Task: estimate the r2SCAN result for EuOs4B4 in P42/nmc.
Answer: maximum local magnetic moment 6.49 μB, μ_0M_s 0.00 T, absolute DOS spin polarization at E_F 0.0 % and magnetic energy difference ΔE = E_other − E_FM (lowest-energy other order) -6 meV per magnetic atom

Q: What does r2SCAN give for Mn2NiPd in No. 139?
A: The maximum local magnetic moment is 3.90 μB, the μ_0M_s is 0.00 T, the absolute DOS spin polarization at E_F is 0.0 % and the magnetic energy difference ΔE = E_other − E_FM (lowest-energy other order) is -98.2 meV per magnetic atom.

Q: What does r2SCAN give for LiYTe2 in No. 164?
A: The magnetization M is 0.00 μB/atom.

Task: estimate the HSE06+D3 result for ZnSc2S4 thiospinel.
Answer: calculated minimum direct band gap 1.50 eV, density 3.37 g/cm3 and ΔE vs. competing phases -4 meV atom⁻¹
Measurements on it find a band gap of 2.1 eV (powder, 300 K, optical).

Q: What does r2SCAN give for NpSc2Hf2Pt5 in No. 63?
A: The maximum local magnetic moment is 3.42 μB, the μ_0M_s is 0.00 T, the absolute DOS spin polarization at E_F is 0.0 % and the magnetic energy difference ΔE = E_other − E_FM (lowest-energy other order) is -28.3 meV per magnetic atom.

Task: estimate the r2SCAN+rVV10 result for MnGeF6 in No. 148.
Answer: enthalpy of formation -2.82 eV per atom

Task: estimate the PBE result for LiHS in Pmc21.
Answer: magnetization M 0.00 μB/atom

Task: estimate the r2SCAN result for Na2Fe(SO4)F2 in No. 15.
Answer: magnetization M 0.00 μB/atom

Q: What does HSEsol give for La3SbSe3 in No. 5?
A: The calculated minimum direct band gap is 0.85 eV and the density is 6.76 g/cm3.

Task: estimate the r2SCAN+rVV10 result for CsInP2 in P21.
Answer: atomic volume 30.7 Å3/atom

Q: What does r2SCAN+rVV10 give for Cs4FeS2I2 in No. 12?
A: The atomic volume is 42.2 Å3/atom.

Q: What does r2SCAN give for VO(OH) in No. 62?
A: The magnetization M is 0.50 μB/atom.